First-principles data

With rSCAN, we obtain for monoclinic HfO2 (P = 4 GPa) a theoretical smallest direct gap of 4.700 eV. As measured, HfO2 (monoclinic, P21/c) at ambient pressure has a smallest direct gap of 5.61 eV (powder, 300 K, diffuse reflectance).

With LDA, we obtain for SnSiS2Se2 (C2) (remark: doubtful) a mean electron mass of 0.52 electron masses.

With MACE-MPA-0 (machine-learned potential), we obtain for C54 TiSi2 (Fddd) (-3.6% biaxial strain in the (001) plane) a volume of 13.2 Å³ per atom. As measured, unstrained TiSi2 (Fddd) has a volume of 14.14 Å³/atom (diffraction).

Calculations on Sr2CuZn (Amm2) (on the lattice of Sr2IrZn) with vdW-DF2 yield a density of states within about 0.2 eV of the Fermi level of 0.642 states/eV per atom and a mean Fermi velocity of 4.149 10⁵ m/s.

Calculations on barium beryllium tin oxide (BaBeSnO4) (Cm) with r2SCAN+D3(BJ)-ATM yield a mean electron mass of 0.47 electron masses.

Calculations on Fr2PI3Br2 (Cm) with PBEsol (remark: doubtful) yield a mean electron mass of 0.59 electron masses.

With LDA, we obtain for wurtzite CdSe (uniaxial strain ∥ [11-20]: +1.5%, transverse dimensions constant) a theoretical smallest direct gap of 0.377 eV. Experiment gives unstrained CdSe (hexagonal, P63mc) a band gap of 1.7 eV.

Calculations on Cs2ThBr5I (I4mm) (uniaxial strain ∥ [100]: +1.6%, transverse dimensions constant) with r2SCAN (remark: without LO-TO splitting) yield a top optical phonon of 187 cm⁻¹.

With PBEsol, we obtain for intermetallic ScZrRuZn (F-43m) a volume of 17.1 Å³ per atom.

With r2SCAN, we obtain for zinc-blende HgTe (-4.5% (001) biaxial strain) an energy relative to the unstrained cell of 18.20 meV/atom and a mean in-plane stress, positive in tension of -1.904 GPa.

With r2SCAN, we obtain for indium gallium aluminum antimonide (In6GaAlSb8) (R3m) (remark: without LO-TO splitting) a top optical phonon of 312 cm⁻¹.

With HSE06, we obtain for indium aluminum gallium nitride (In5AlGa2N8) (Cm) (remark: doubtful: it includes the strain energy of another functional's geometry) an energy of mixing from In5Al3N8 and In5Ga3N8 in the Cm structure of 1.583 meV/atom.

With HSE12, we obtain for Al4P2AsSb (Amm2) (-1.5% (001) biaxial strain) a theoretical smallest direct gap of 1.428 eV.

With PBEsol, we obtain for intermetallic MgPt2Ga (I4/mmm) an elastic Debye temperature of 289.2 K.

Calculations on intermetallic MgPd2Cu (Fm-3m) with LDA yield an elastic constant C44 of 96.21 GPa, a Poisson's ratio (Hill average) of 0.335, a longitudinal speed of sound in a polycrystal of 5.062 km/s, a transverse speed of sound in a polycrystal of 2.522 km/s and an elastic Debye temperature of 353.1 K.

Calculations on MgPbCdSnTe4 (P2/m) with PBEsol yield a volume of 29.4 Å³ per atom.

With DD-r2SCANH, we obtain for pyrite-type ZnO2 (-3% (001) biaxial strain) a theoretical smallest direct gap of 5.888 eV.

With AM05, we obtain for MgLu2SiO6 (R-3) a mean electronic relative permittivity of 4.163, a long-wavelength refractive index (mean over directions) of 2.040 and a birefringence (extraordinary less ordinary index) of -0.034.

With MS1, we obtain for barium lanthanum copper selenide (BaLaCuSe4) (I4mm) a density of states within about 0.2 eV of the Fermi level of 0.238 states/eV per atom.

Calculations on Ge3Pb2C3 (Fmm2) with LDA yield a density of states within about 0.2 eV of the Fermi level of 0.035 states/eV per atom.

With HSE06, we obtain for lithium silver arsenide (Li2AgAs) (P63/mmc) an energy of formation of -0.57 eV per atom.

Calculations on cadmium mercury zinc selenide (CdHgZn2Se4) (P3m1) (P = 4 GPa) with PBEsol yield a volume of 23.8 Å³ per atom.

With PBEsol, we obtain for InGa5P3Sb3 (P3m1) (keeping the InGa5P3As3 lattice) a density of states within about 0.4 eV of the Fermi level of 0.152 states/eV per atom.

Calculations on CaFeOS (P21) (+1.2% (100) biaxial strain) with PBEsol yield a volume of 16.9 Å³ per atom. In experiments on unstrained CaFeOS (P63mc), the volume is 17.29 Å³/atom (293 K, diffraction).